hcp Cd (P6_3/mmc, #194) (at 6 GPa) was studied in DFT-PBEsol, where its frequency of the lowest Γ-point optical mode (negative values denote imaginary frequencies) equals 54.04 cm⁻¹.

α-Ti was studied in EAM (force field), where its mean atomic volume equals 17.9 Å³ per atom. Experimentally, it has a volume of 17.66 Å³/atom (diffraction).

Within DFT-PBE, zinc-blende SiGe (F-43m) (remark: without LO-TO splitting) is found to have a maximum zone-center phonon frequency (no LO-TO splitting) of 395 cm⁻¹. Experiment gives Si0.5Ge0.5 (diamond-type random alloy, Fd-3m) a highest zone-centre phonon of 490 cm⁻¹ (film, 300 K, Raman scattering).

Within GLLB-SC, Zn2SO (Cm) (+1.5% shear strain between [001] and [100]) is found to have a CBM effective mass of 0.21 m0.

Within DFT-PBE, rock-salt ZnS (Fm-3m, #225) (remark: doubtful: it includes the strain energy of another functional's geometry) is found to have a ΔHf of -0.47 eV per atom. Experimentally, ZnS (sphalerite, F-43m) has a formation enthalpy of -206 kJ/mol (298 K).

orthorhombic AlB3N2P2 (Imm2, #44) was studied in PBE+D3(BJ), where its CBM effective mass equals 0.55 m0.

monoclinic ordered Hf0.125Zr0.5Ti0.375Si (Pm, #6) (-0.75% equibiaxial strain in (001)) was studied in PET-MAD-S 1.6 (machine-learned potential), where its mean atomic volume equals 16.4 Å³ per atom.

trigonal ordered Hf0.6Zr0.4Se2 (P-3m1, #164) (+1% (0001) biaxial strain, out-of-plane dimension fixed) was studied in HSE06@PBE, where its computed min. direct gap equals 1.982 eV.